[r²SCAN+D4] AlB2-type MnB2: a = 2.996 Å, lattice parameter c = 2.998 Å [measured: a = 3.007, c = 3.037 Å (AlB2 type)]
[MS2] half-Heusler YNiSb: a = 6.299 Å [measured: a = 6.312 Å (diffraction)]
[r²SCAN0] Co2FeSi in Fm-3m: a = 5.594 Å [measured: a = 5.636 Å]
[vdW-DF-cx] Li2MoO4 in R-3: a = 14.429 Å, lattice parameter c = 9.636 Å [measured: a = 14.338, c = 9.588 Å]
[AM05] pyrophanite (MnTiO3) in R-3: a = 5.076 Å, lattice parameter c = 14.119 Å [measured: a = 5.155, c = 14.18 Å (pyrophanite, ilmenite type, 298 K, X-ray diffraction)]
[DFT-LDA] Tl4PbTe3 in I4/mcm: a = 8.638 Å, lattice parameter c = 12.847 Å [measured: a = 8.841, c = 13.056 Å (tetragonal, X-ray diffraction)]
[r²SCAN+D4] CsCl-type YRh: a = 3.405 Å [measured: a = 3.407 Å (B2 (CsCl type), superlattice lines not detected)]
[r2SCAN meta-GGA] BaAg2SnS4 in I222: a = 6.860 Å, lattice parameter b = 7.244 Å, lattice parameter c = 8.232 Å [measured: a = 6.854, b = 7.127, c = 8.117 Å (diffraction, on the paper's own axes)]
[revPBE] Cs3Cu2I5 in Pnma (remark: it relaxed far from the starting structure): a = 10.920 Å, lattice parameter b = 12.097 Å, lattice parameter c = 15.711 Å [measured: a = 10.174, b = 11.653, c = 14.362 Å (diffraction, on the paper's own axes)]
[SCAN] orthorhombic ZnSb in Pbca: a = 6.158 Å, lattice parameter b = 7.679 Å, lattice parameter c = 8.090 Å [measured: a = 6.162 Å (orthorhombic ZnSb, single crystal, 9 K, single-crystal XRD, on the paper's own axes)]
[BEEF-vdW] K2WO4 in C2/m: a = 12.664 Å, lattice parameter b = 6.281 Å, lattice parameter c = 7.748 Å, β angle = 116.01 degrees [measured: a = 12.39, b = 6.105, c = 7.56 Å (crystal structure determination, on the paper's own axes)]
[HSE06 hybrid DFT] hexagonal ReB2: a = 2.889 Å, lattice parameter c = 7.444 Å [measured: a = 2.9, c = 7.478 Å (hexagonal, powder)]